Ca2Mg3Ag9 (C222) | r²SCAN | atomic volume 20 Å³/atom
Mo2Tb2C3 (C2/m, monoclinic) | r²SCAN | atomic volume 15 Å³/atom
V2PdO6 (C2/c, monoclinic) | r2SCAN+U+rVV10 | atomic volume 14 Å³/atom
Cu5Ni4 (I4/mmm, tetragonal) | GGA-PBEsol | atomic volume 11 Å³/atom
Y8Cl (P-3m1, trigonal), no spin | r²SCAN | atomic volume 32 Å³/atom
BiLiP4O12 (C2/c, monoclinic) | HSE | atomic volume 13 Å³/atom
CaC2-type BaO2 | HSE | atomic volume 17 Å³/atom [experiment: volume 16.52 Å³/atom (diffraction)]
Ni4Y7LaF32 (Cm, monoclinic) | r2SCAN+U | atomic volume 13 Å³/atom
ZrIn16Sc15S48 (P1, triclinic) | r2SCAN+rVV10 | atomic volume 23 Å³/atom
NpNiGa5 (P4/mmm) | r²SCAN | atomic volume 17 Å³/atom
TaO (Pm-3m) | GGA-PBEsol | atomic volume 12 Å³/atom [experiment: TaO (Fm-3m): volume 10.50 Å³/atom (diffraction)]
SrAu2SnS4 (I222) | HSE | atomic volume 27 Å³/atom
Zn3CuBa3 (C2/m, monoclinic) | r2SCAN+rVV10 | atomic volume 30 Å³/atom
TaTiSb (I4/mmm, tetragonal) | r²SCAN | atomic volume 20 Å³/atom
CaCu2Si (Pnma) | r²SCAN | atomic volume 17 Å³/atom
Dy3S2 (R-3m, rhombohedral) | r²SCAN | atomic volume 24 Å³/atom
Ca4Bi2O (I4/mmm) | r²SCAN | atomic volume 26 Å³/atom
Al2BaTe2Se2 (Cccm, orthorhombic) | r²SCAN | atomic volume 33 Å³/atom
cubic TaC | GGA-PBEsol | atomic volume 11 Å³/atom [experiment: volume 11.04 Å³/atom (diffraction)]
ErNaP2S6 (P-1, triclinic) | r²SCAN | atomic volume 22 Å³/atom
In32CAs28P4 (P2, monoclinic), no spin | r2SCAN+rVV10 | atomic volume 28 Å³/atom
AuBe7Zn8S16 (P1, triclinic) | r²SCAN | atomic volume 17 Å³/atom
Ba2MnTeO6 (Fm-3m) | HSE | atomic volume 14 Å³/atom [experiment: volume 13.84 Å³/atom (100 K, diffraction)]
HgAg2GeSe4 (I-42m, tetragonal) | HSE06+D3 | atomic volume 25 Å³/atom